{"compound": "1T-tantalum disulphide", "method": "PBE+D3(BJ)", "density of states within about 0.2 eV of the Fermi level [states/eV per atom]": 0.466, "mean Fermi velocity [10⁵ m/s]": 5.587}
{"compound": "CoNiSi2", "system": "(010)-cut slab, thickness: approx. 12 Å, indexing: ordered cell, substitution: Pt for outermost Co", "method": "r²SCAN", "theoretical band gap [eV]": 0.00}
{"compound": "NiIr", "space_group": "P4/mmm", "system": "(110) surface, 7.5 Å film", "method": "GGA-PBE", "density of states within about 0.2 eV of the Fermi level [states/eV per atom]": 1.758}
{"compound": "chalcopyrite magnesium germanium diarsenide", "method": "r²SCAN", "elastic constant C44 [GPa]": 42.09, "Poisson's ratio (Hill average)": 0.290, "longitudinal speed of sound in a polycrystal [km/s]": 4.893, "transverse speed of sound in a polycrystal [km/s]": 2.663, "elastic Debye temperature [K]": 303.9}
{"compound": "η-AuSn4", "space_group": "Ccce", "method": "GGA-PBE", "lattice constant a [Å]": 6.670, "lattice constant b [Å]": 11.96, "lattice constant c [Å]": 6.554, "density [g/cm³]": 8.534, "mean distance to the nearest neighbour [Å]": 2.906, "shortest distance between two atoms [Å]": 2.906, "measured": "a = 6.516 Å (298 K, Bond X-ray diffractometry, on the paper's own axes); AuSn4 (η, PtSn4 type, Aea2): density = 9.2 g/cm³"}
{"compound": "Zn3SeTe2", "space_group": "P3m1", "method": "Stillinger-Weber (force field)", "volume [Å³/atom]": 26.5}
{"compound": "Ga5AlN3P3", "space_group": "P3m1", "system": "neutral Ga monovacancy (V_Ga) (site 5 of 5), supercell size: 48 atoms", "method": "GGA-PBE", "remark": "doubtful: the moment doesn't fit the electron count, so bands are partly filled on this k-mesh", "net spin moment of the cell [μB]": 1.16, "largest spin moment on one atom [μB]": 0.156}
{"compound": "CaPd5", "space_group": "P6/mmm", "method": "r2SCAN+SOC", "density of states within about 0.4 eV of the Fermi level [states/eV per atom]": 0.763}